{"compound": "Na4WO5", "space_group": "P-1", "method": "r2SCAN meta-GGA", "magnetization M [μB per atom]": 0.0}
{"compound": "magnesium thioindate", "space_group": "P4_122", "method": "r2SCAN meta-GGA", "hydrogenic acceptor level depth EA − EV [meV]": 121.4, "acceptor Bohr radius [Å]": 4.8, "donor level depth EC − ED (hydrogenic model) [meV]": 16.1, "aB* of a hydrogen-like donor [Å]": 35.8, "total (electronic + ionic) dielectric constant ε0 for screening of a point charge": 12.5}
{"compound": "alpha-dimanganese silicate", "system": "neutral vacancy on the manganese sublattice (V(Mn))", "method": "r2SCAN+U", "net moment change per monovacancy (ΔM_vac) [μ_B]": 7}
{"compound": "Gd3CoGe2", "space_group": "Pnma", "method": "r2SCAN meta-GGA", "magnetization M [μB per atom]": 3.5}
{"compound": "Ba2BiInS5", "space_group": "Cmc21", "method": "HSE06 hybrid DFT", "mean atomic volume [Å3/atom]": 28, "experimental value": "volume = 27.36 Å³/atom (293 K, diffraction)"}
{"compound": "Pr2AuP3", "space_group": "Pnma", "system": "(015) surface", "method": "r2SCAN meta-GGA", "surface energy σ [J m-2]": 0.9}
{"compound": "Hg2ZnTe3", "space_group": "Cc", "method": "HSE06 hybrid DFT", "calculated energy gap [eV]": 0.6}
{"compound": "Ti2Ge", "space_group": "Pnma", "system": "(201) facet", "method": "r2SCAN meta-GGA", "surface energy σ [J m-2]": 2.0}
{"compound": "Ba3Lu2O6", "space_group": "I4/mmm", "method": "HSE06 hybrid DFT", "mean atomic volume [Å3/atom]": 18}
{"compound": "Fe2Rh2Al", "space_group": "R-3m", "method": "r2SCAN meta-GGA", "incompressibility [GPa]": 190}
{"compound": "K3BN2", "space_group": "P2_1/c", "method": "r2SCAN meta-GGA", "volumetric mass density [g/cm3]": 2.23, "energy above the convex hull of competing phases [meV/atom]": -54, "E_coh per atom [eV atom⁻¹]": 3.62}
{"compound": "GdCrTeO6", "space_group": "P-31c", "method": "r2SCAN meta-GGA", "E_f [eV atom⁻¹]": -2.3}
{"compound": "NaPrSe2", "space_group": "R-3m", "system": "helium interstitial (He(i))", "method": "r2SCAN+rVV10", "remark": "4f moments left out", "He–host binding energy for a single guest atom [eV]": -0.76, "relaxation volume of one He interstitial [Å3]": 11.0, "net cell magnetic moment change ΔM for one added He atom [μ_B]": 0.00}
{"compound": "Sc3SbTe3", "space_group": "P2_1/m", "system": "(001) facet", "method": "r2SCAN meta-GGA", "remark": "on (001), O next to Sc, H to Sc and Te", "r2SCAN H2O* dissociation barrier [eV]": 0.96, "energy barrier for dissociating gaseous H2O on the surface (r²SCAN) [eV]": 0.04, "r2SCAN energy of H2O fragments coadsorbed on neighboring sites [eV]": -0.16, "r²SCAN transition state energy for dissociative chemisorption of H2O [eV]": 0.041}
{"compound": "holmium ferrite", "space_group": "Pnma", "method": "HSE06 hybrid DFT", "remark": "4f levels left out", "calculated Eg (direct) [eV]": 3.64, "experimental value": "band gap = 2.07 eV (orthorhombic GdFeO3-type perovskite, powder, 300 K, UV-Vis-NIR absorption)"}
{"compound": "ordered Ga0.75Al0.25N", "space_group": "Pm", "system": "rhodium dopant on a gallium site (Rh(Ga))", "method": "the study of a defect in HSE06 (with r2SCAN's lattice and size correction)", "donor level below the CBM (HSE06) [eV]": 2.20, "defect acceptor ionization energy EA − EV calculated with HSE06 [eV]": 2.23, "HSE06 energy separation between the deepest defect level and the nearest band edge [eV]": 1.53}
{"compound": "Ca2HfO4", "space_group": "Pbam", "system": "(010) facet, on: cation", "method": "r2SCAN meta-GGA", "remark": "with the H2O split", "H2O adsorption energy at a metal or metalloid cation site [eV]": -1.74, "H2O adsorption energy minus NH3 adsorption energy on a metal/metalloid cation [eV]": -0.75}
{"compound": "AcBi16Sc15O48", "space_group": "R3", "method": "r2SCANh", "magnetization M [μB per atom]": 0.0}
{"compound": "GaAl2Te3", "space_group": "C2/m", "method": "r2SCAN meta-GGA", "E_f [eV atom⁻¹]": -0.5}
{"compound": "BaFeF4", "space_group": "Cmc21", "method": "r2SCAN meta-GGA", "incompressibility [GPa]": 59}
{"compound": "ordered K2SiTe0.125Se0.875S2", "space_group": "Cm", "method": "HSE06 hybrid DFT", "calculated energy gap [eV]": 3.4}
{"compound": "sodium dichromate(VI)", "space_group": "P-1", "method": "r2SCAN meta-GGA", "volumetric mass density [g/cm3]": 2.85, "energy above the convex hull of competing phases [meV/atom]": -13, "E_coh per atom [eV atom⁻¹]": 4.58, "experimental value": "density = 2.52 g/cm³ (286 K), cohesive energy = 4730.6 kJ/mol (enthalpy of atomisation at 298 K)"}
{"compound": "Ba6AgIn3", "space_group": "Amm2", "method": "r2SCAN+rVV10", "remark": "the magnetic order is undecided", "largest local moment [μ_B]": 0.11, "volume magnetization μ0M [T]": 0.01, "abs(P(EF)) [%]": 15}
{"compound": "B2 ZrOs", "system": "(110) facet", "method": "DFT-LDA", "surface energy σ [J m-2]": 2.6}
{"compound": "BiZrO4", "space_group": "P-1", "system": "(1-20) facet", "method": "r2SCAN meta-GGA", "surface energy σ [J m-2]": 0.9}
{"compound": "Pd3Cu2", "space_group": "P4/mmm", "method": "r2SCAN meta-GGA", "remark": "the magnetic order is undecided", "largest local moment [μ_B]": 0.10, "volume magnetization μ0M [T]": 0.02, "abs(P(EF)) [%]": 21, "lowest energy among non-FM spin configurations, referenced to FM [meV per magnetic atom]": 0.0}
{"compound": "YHfAs2", "space_group": "R-3m", "method": "r2SCAN meta-GGA", "calculated energy gap [eV]": 0.0}
{"compound": "Pb7MgSn24Te32", "space_group": "R3m", "method": "HSEsol", "magnetization M [μB per atom]": 0.0}
{"compound": "MgHg2Te3", "space_group": "Cc", "method": "HSE06 hybrid DFT", "calculated Eg (direct) [eV]": 1.00, "calculated electronic band gap Eg with SOC included [eV]": 0.71}
{"compound": "ZrTi2O", "space_group": "Cmmm", "method": "r2SCAN+rVV10", "mean atomic volume [Å3/atom]": 15}
{"compound": "AgZn2GaSe4", "space_group": "I-42m", "system": "(110) facet", "method": "r2SCAN meta-GGA", "surface energy σ [J m-2]": 0.4}
{"compound": "tetragonal silver indium disulfide", "system": "iron dopant on an indium site (Fe(In))", "method": "r2SCAN, against HSE06's band edges", "acceptor ionization energy [eV]": 1.39, "depth ΔE of the deepest defect level from the closer of Ec and Ev [eV]": 0.08}